First-principles data

GeTa [Pnma, No. 62] by HSE06 (remark: doubtful: it includes the strain energy of another functional's geometry) → heat of formation -0.13 eV per atom
ScGaAlN3 [Imm2], +0.75% uniaxial strain along [010] by PBEsol → distance from nitrogen to the furthest atom in its first coordination sphere 2.190 angstrom, ⟨ε⊥⟩ -0.198 %
zincblende SeZn [F-43m, No. 216] by r2SCAN → atomic volume 22.7 A^3/atom; vs measured: volume = 22.55 Å³/atom (diffraction)
CIn₂OV₄ [P-3m1, No. 164] by PBEsol → mean density of states in a window of roughly ±0.2 eV centred on EF 0.735 states/eV per atom, shear modulus (VRH average) 64.88 GPa, E_Hill 170.2 GPa, stiffness matrix element C11 219.4 GPa, stiffness matrix element C12 134.1 GPa, stiffness matrix element C13 95.68 GPa
C2CuN2S2 [P21/c] by rVV10 → highest spin moment of any atom 0.431 μB; vs measured: C2CuN2S2 (P-1): ordered moment = 0.3 μB (for Cu, at 1.4 K, by neutron diffraction, on a powder)
Mg4Sc4ZnAg [Cmmm] by PBEsol (remark: doubtful: it relaxed to a cell whose proportions differ from the given one's by over 8%) → mean density of states in a window of roughly ±0.2 eV centred on EF 1.170 states/eV per atom, shear modulus (VRH average) 21.70 GPa, E_Hill 57.42 GPa, Poisson's ratio (Voigt–Reuss–Hill average) 0.323, longitudinal sound speed in the polycrystalline material 4.851 km s⁻¹, aggregate shear-wave velocity VS 2.482 km s⁻¹
Ca3MgAsSe2Cl [Immm] by PBEsol → atomic volume 24.0 A^3/atom
AlBP2 [P3m1] by HSE12 → calculated E_gap 1.38 eV
AgPtW [P4/nmm, No. 129], +1.2% equibiaxial strain in (001) by EAM (force field) (remark: without LO-TO splitting) → highest optical phonon frequency at Γ 174 cm^-1
KRhSe₂ [R3m, No. 160], +1.5% equibiaxial strain in (0001) by PBEsol → calculated minimum direct band gap 0.864 eV
CaSn₂Te₃ [Immm, No. 71] by LDA → heat of formation -0.72 eV per atom
As₂Ba₂Mg₂O [I4/mmm, No. 139] by MACE-MPA-0 (machine-learned potential) (remark: without LO-TO splitting) → highest optical phonon frequency at Γ 291 cm^-1
Pb₃Se₂Sn₂Te₃ [R3m, No. 160] by WC → calculated minimum direct band gap 0.250 eV
AlAsInSb [P3m1, No. 156] by PBEsol → atomic volume 28.6 A^3/atom
RuY₂Zn [P4/mmm, No. 123] by MACE-MPA-0 (machine-learned potential) → stiffness matrix element C44 37.67 GPa, Poisson's ratio (Voigt–Reuss–Hill average) 0.297, longitudinal sound speed in the polycrystalline material 4.200 km s⁻¹, aggregate shear-wave velocity VS 2.255 km s⁻¹, Debye temperature from elastic constants 270.2 K
CdPb₂SSe₂ [Imm2, No. 44] by WC → calculated minimum direct band gap 0.935 eV
Al₃Ru [Pm-3n, No. 223] by SevenNet-0 (machine-learned potential) → atomic volume 14.6 A^3/atom
Pb₄Se₅Sn [C2/m, No. 12] by r2SCAN (remark: doubtful) → electron effective mass m* 0.13 m_e
NbSe₄Ti [P2/m, No. 10], -1% equibiaxial strain in (001) by vdW-DF3-opt2 → mean density of states in a window of roughly ±0.2 eV centred on EF 0.492 states/eV per atom, elastic strain energy 2.209 meV/atom, average in-plane stress (tensile positive) -1.606 GPa
NiY₂Zn [Amm2, No. 38] by r2SCAN → mean density of states in a window of roughly ±0.2 eV centred on EF 0.833 states/eV per atom, mean Fermi speed 2.916 10⁵ m/s
Co₂PdSn₄ [R-3m, No. 166] by SevenNet-0 (machine-learned potential) → heat of formation -0.19 eV per atom
Hf₃O₈Sn [P-43m, No. 215] by DD-r2SCANH → calculated E_gap 6.47 eV
Sb2O3 [P21/c] by GW (G0W0 from HSE06) → calculated minimum direct band gap 3.939 eV; vs measured: Sb2O3 (orthorhombic, Pccn): optical gap = 3.3 eV
Ag₂F₆RbRh [R-3, No. 148], +1.6% equibiaxial strain in (11-20) by WC → calculated minimum direct band gap 1.746 eV
ordered NbSe₁.₇₅S₀.₂₅ [P3m1, No. 156] by rVV10 → mean density of states in a window of roughly ±0.4 eV centred on EF 0.580 states/eV per atom, shear modulus (VRH average) 26.65 GPa, E_Hill 66.21 GPa, highest zone-center phonon frequency of the computed cell 320.2 cm^-1, ΔH_mix relative to NbSe₂ (P-3m1) and NbS₂ (P-3m1) 0.540 meV/atom, Poisson's ratio (Voigt–Reuss–Hill average) 0.242
CTiW [P-3m1, No. 164] by PBEsol (remark: without LO-TO splitting) → highest optical phonon frequency at Γ 680 cm^-1
RhZn₇ [Fm-3m, No. 225] by OFR2 → calculated E_gap 0.00 eV
As₃LiSi₂ [Imm2, No. 44] by r2SCAN → density 3.704 g/cm³, average nearest-neighbor distance ⟨dNN⟩ 2.350 angstrom, a 3.831 angstrom, unit-cell parameter b 11.73 angstrom, lattice constant c 5.745 angstrom, average of the 4 shortest interatomic distances from the As site 2.412 angstrom
Cu₃Ta [P-6m2, No. 187] by PBEsol → ⟨ρλ⟩ (orientational average) 8.364 10⁻¹⁶ Ω m², basal-plane ρλ 7.203 10⁻¹⁶ Ω m², ρ × λ parallel to the c axis 12.34 10⁻¹⁶ Ω m², Poisson's ratio (Voigt–Reuss–Hill average) 0.385, longitudinal sound speed in the polycrystalline material 4.314 km s⁻¹, aggregate shear-wave velocity VS 1.864 km s⁻¹
HfZn [P4/nmm, No. 129] by r2SCAN+rVV10 → mean density of states in a window of roughly ±0.2 eV centred on EF 0.608 states/eV per atom, mean Fermi speed 3.804 10⁵ m/s
BaSrSbF [P4/nmm] by r2SCAN+D4 → electron effective mass m* 1.10 m_e
Ca2PtO4 [Pbam] by PBEsol → εs 11.7